Simulation summary

TiZrTaSe6 [P3m1, no. 156] by rVV10 -> C33 49.02 GPa, C44 13.55 GPa, VRH Poisson's ratio 0.240
RbKTiCl6 [I-4, no. 82] by r2SCAN meta-GGA -> C33 22.91 GPa, C44 10.50 GPa, VRH Poisson's ratio 0.275, polycrystalline longitudinal sound velocity 3.177 km s⁻¹, transverse sound velocity v_t of the polycrystalline aggregate 1.769 km s⁻¹, elastic-constant Debye temperature T_D 195.3 K
MgTaPt6 [P4/mmm, no. 123] by r2SCAN meta-GGA -> C33 343.3 GPa, C44 129.4 GPa, VRH Poisson's ratio 0.305, polycrystalline longitudinal sound velocity 4.533 km s⁻¹, transverse sound velocity v_t of the polycrystalline aggregate 2.400 km s⁻¹, elastic-constant Debye temperature T_D 321.2 K
BaZn2P2 [P-3m1] by DFT (PBEsol) -> C33 139.3 GPa, C44 32.60 GPa, VRH Poisson's ratio 0.247, polycrystalline longitudinal sound velocity 4.863 km s⁻¹, transverse sound velocity v_t of the polycrystalline aggregate 2.818 km s⁻¹, elastic-constant Debye temperature T_D 335.6 K
Ti5Mo [P-3m1, no. 164], on the lattice of V5Mo by DFT (PBEsol) -> C33 287.5 GPa, C44 39.09 GPa, VRH Poisson's ratio 0.458, polycrystalline longitudinal sound velocity 6.219 km s⁻¹, transverse sound velocity v_t of the polycrystalline aggregate 1.732 km s⁻¹, elastic-constant Debye temperature T_D 248.2 K
Mn4AuC2As [P-6m2, no. 187] by DFT (PBEsol) -> C33 309.6 GPa, C44 91.09 GPa, largest atomic spin magnetic moment 2.150 Bohr magnetons, VRH Poisson's ratio 0.310, polycrystalline longitudinal sound velocity 5.800 km s⁻¹, transverse sound velocity v_t of the polycrystalline aggregate 3.042 km s⁻¹
RbCdCl2Br [P4/mmm, no. 123] by DFT-LDA -> C33 73.71 GPa, C44 9.87 GPa, VRH Poisson's ratio 0.330, polycrystalline longitudinal sound velocity 3.831 km s⁻¹, transverse sound velocity v_t of the polycrystalline aggregate 1.932 km s⁻¹, elastic-constant Debye temperature T_D 213.3 K
AuPbTeF [P4/nmm, no. 129] by DFT (PBEsol) -> C33 70.51 GPa, C44 25.83 GPa, VRH Poisson's ratio 0.348, polycrystalline longitudinal sound velocity 2.994 km s⁻¹, transverse sound velocity v_t of the polycrystalline aggregate 1.445 km s⁻¹, elastic-constant Debye temperature T_D 173.8 K
YSc2InN [P4/mmm, no. 123] by DFT (PBEsol) -> C33 228.9 GPa, C44 71.32 GPa, VRH Poisson's ratio 0.200, polycrystalline longitudinal sound velocity 6.246 km s⁻¹, transverse sound velocity v_t of the polycrystalline aggregate 3.823 km s⁻¹, elastic-constant Debye temperature T_D 473.1 K
Pd2Pb3 [P63/mmc, no. 194] by r2SCAN meta-GGA -> C33 109.7 GPa, C44 28.95 GPa, VRH Poisson's ratio 0.375, polycrystalline longitudinal sound velocity 3.040 km s⁻¹, transverse sound velocity v_t of the polycrystalline aggregate 1.361 km s⁻¹, elastic-constant Debye temperature T_D 158.3 K
HfNi4Zn2Ge [P4/mmm, no. 123] by HSE06 hybrid DFT -> C33 216.3 GPa, C44 74.10 GPa, VRH Poisson's ratio 0.338, polycrystalline longitudinal sound velocity 4.906 km s⁻¹, transverse sound velocity v_t of the polycrystalline aggregate 2.425 km s⁻¹, elastic-constant Debye temperature T_D 345.7 K
Hf3Si2 [P4/mbm, no. 127] by DFT (PBEsol) -> C33 206.5 GPa, C44 125.1 GPa, VRH Poisson's ratio 0.226, polycrystalline longitudinal sound velocity 5.065 km s⁻¹, transverse sound velocity v_t of the polycrystalline aggregate 3.013 km s⁻¹, elastic-constant Debye temperature T_D 382.1 K
SrPd2CdAl [I-4m2, no. 119], on the lattice of SrPd2GaAl by DFT (PBEsol) -> C33 154.1 GPa, C44 27.19 GPa, VRH Poisson's ratio 0.405, polycrystalline longitudinal sound velocity 4.251 km s⁻¹, transverse sound velocity v_t of the polycrystalline aggregate 1.697 km s⁻¹, elastic-constant Debye temperature T_D 211.8 K
Sc2NiAl3 [R-3m, no. 166] by r2SCAN meta-GGA -> C33 219.4 GPa, C44 72.88 GPa, VRH Poisson's ratio 0.215, polycrystalline longitudinal sound velocity 7.385 km s⁻¹, transverse sound velocity v_t of the polycrystalline aggregate 4.450 km s⁻¹, elastic-constant Debye temperature T_D 574.1 K
AuAg4 [I4/m, no. 87] by DFT (PBEsol) -> C33 156.2 GPa, C44 51.94 GPa, VRH Poisson's ratio 0.373, polycrystalline longitudinal sound velocity 3.771 km s⁻¹, transverse sound velocity v_t of the polycrystalline aggregate 1.698 km s⁻¹, elastic-constant Debye temperature T_D 223.0 K
Ti5WRe4 [P4/mmm, no. 123], at 4 GPa by HSE06 hybrid DFT -> C33 300.6 GPa, C44 41.74 GPa, VRH Poisson's ratio 0.405, polycrystalline longitudinal sound velocity 4.921 km s⁻¹, transverse sound velocity v_t of the polycrystalline aggregate 1.963 km s⁻¹, elastic-constant Debye temperature T_D 269.8 K
Ta3Nb3In2 [I4mm] by r2SCAN meta-GGA -> C33 203.4 GPa, C44 81.61 GPa, VRH Poisson's ratio 0.306, polycrystalline longitudinal sound velocity 4.668 km s⁻¹, transverse sound velocity v_t of the polycrystalline aggregate 2.467 km s⁻¹, elastic-constant Debye temperature T_D 308.9 K
ordered ScP0.5As0.5 [P63/mmc, no. 194] by r2SCAN meta-GGA -> C33 190.5 GPa, C44 77.59 GPa, VRH Poisson's ratio 0.224, polycrystalline longitudinal sound velocity 6.720 km s⁻¹, transverse sound velocity v_t of the polycrystalline aggregate 4.010 km s⁻¹, elastic-constant Debye temperature T_D 487.4 K
NaCaLaBr6 [P3, no. 143], on the lattice of NaPbLaBr6 by DFT (PBEsol) -> C33 42.16 GPa, C44 18.27 GPa, VRH Poisson's ratio 0.311, polycrystalline longitudinal sound velocity 3.277 km s⁻¹, transverse sound velocity v_t of the polycrystalline aggregate 1.715 km s⁻¹, elastic-constant Debye temperature T_D 188.0 K
KScSSe [R3m, no. 160] by r2SCAN meta-GGA -> C33 87.79 GPa, C44 31.19 GPa, VRH Poisson's ratio 0.235, polycrystalline longitudinal sound velocity 5.267 km s⁻¹, transverse sound velocity v_t of the polycrystalline aggregate 3.100 km s⁻¹, elastic-constant Debye temperature T_D 351.8 K
MoIr3Al2 [P4/mmm, no. 123] by DFT (PBEsol) -> C33 369.3 GPa, C44 184.0 GPa, VRH Poisson's ratio 0.267, polycrystalline longitudinal sound velocity 5.718 km s⁻¹, transverse sound velocity v_t of the polycrystalline aggregate 3.225 km s⁻¹, elastic-constant Debye temperature T_D 445.5 K
CoGe [P6/mmm] by r2SCAN meta-GGA -> C33 356.7 GPa, C44 96.64 GPa, VRH Poisson's ratio 0.252, polycrystalline longitudinal sound velocity 6.271 km s⁻¹, transverse sound velocity v_t of the polycrystalline aggregate 3.609 km s⁻¹, elastic-constant Debye temperature T_D 501.6 K [experimental value: CoGe (P213): Debye temperature 403 K (calorimetric, T^3 term of the low-temperature heat capacity)]
Au2Pt7 [P-31m, no. 162] by DFT-LDA -> C33 398.1 GPa, C44 40.16 GPa, VRH Poisson's ratio 0.402, polycrystalline longitudinal sound velocity 4.101 km s⁻¹, transverse sound velocity v_t of the polycrystalline aggregate 1.664 km s⁻¹, elastic-constant Debye temperature T_D 226.5 K
Hf2TaB6 [P6/mmm, no. 191] by DFT (PBEsol) -> C33 454.8 GPa, C44 264.3 GPa, VRH Poisson's ratio 0.173, polycrystalline longitudinal sound velocity 7.148 km s⁻¹, transverse sound velocity v_t of the polycrystalline aggregate 4.493 km s⁻¹, elastic-constant Debye temperature T_D 695.1 K
ordered Mg0.5Zn0.5Sc2Ag [R-3m, no. 166] by DFT (PBEsol) -> C33 146.3 GPa, C44 25.39 GPa, VRH Poisson's ratio 0.321, polycrystalline longitudinal sound velocity 4.839 km s⁻¹, transverse sound velocity v_t of the polycrystalline aggregate 2.483 km s⁻¹, elastic-constant Debye temperature T_D 306.6 K
Ag2TiN2 [P-3m1] by DFT (PBEsol) -> C33 231.5 GPa, C44 19.61 GPa, VRH Poisson's ratio 0.373, polycrystalline longitudinal sound velocity 5.370 km s⁻¹, transverse sound velocity v_t of the polycrystalline aggregate 2.419 km s⁻¹, elastic-constant Debye temperature T_D 353.6 K
ordered Sn0.5Si2.5N4 [I-4, no. 82] by GFN1-xTB (tight binding) -> C33 242.4 GPa, C44 87.55 GPa, VRH Poisson's ratio 0.323, calculated Vickers hardness (empirical relation) 11.05 GPa, polycrystalline longitudinal sound velocity 8.324 km s⁻¹, transverse sound velocity v_t of the polycrystalline aggregate 4.259 km s⁻¹
MgZrZn [P4/nmm, no. 129] by r2SCAN meta-GGA -> C33 96.75 GPa, C44 63.96 GPa, VRH Poisson's ratio 0.233, polycrystalline longitudinal sound velocity 5.057 km s⁻¹, transverse sound velocity v_t of the polycrystalline aggregate 2.984 km s⁻¹, elastic-constant Debye temperature T_D 365.7 K
Hf2VGe2 [P4/mbm, no. 127] by r2SCAN meta-GGA -> C33 251.2 GPa, C44 125.0 GPa, VRH Poisson's ratio 0.244, polycrystalline longitudinal sound velocity 5.168 km s⁻¹, transverse sound velocity v_t of the polycrystalline aggregate 3.009 km s⁻¹, elastic-constant Debye temperature T_D 385.3 K
MgPd5Cd2 [I4/mmm, no. 139], on the lattice of MgPd5Zn2 by DFT (PBEsol) -> C33 246.6 GPa, C44 134.0 GPa, VRH Poisson's ratio 0.374, polycrystalline longitudinal sound velocity 5.244 km s⁻¹, transverse sound velocity v_t of the polycrystalline aggregate 2.353 km s⁻¹, elastic-constant Debye temperature T_D 325.3 K
CaMg2AsSb [P3m1, no. 156] by DFT (PBEsol) -> C33 77.36 GPa, C44 35.53 GPa, VRH Poisson's ratio 0.228, polycrystalline longitudinal sound velocity 4.882 km s⁻¹, transverse sound velocity v_t of the polycrystalline aggregate 2.898 km s⁻¹, elastic-constant Debye temperature T_D 325.2 K
CaSr3Pd [I4mm], on the lattice of BaSr3Pd by r2SCAN meta-GGA -> C33 17.35 GPa, C44 9.19 GPa, VRH Poisson's ratio 0.189, polycrystalline longitudinal sound velocity 2.984 km s⁻¹, transverse sound velocity v_t of the polycrystalline aggregate 1.848 km s⁻¹, elastic-constant Debye temperature T_D 167.1 K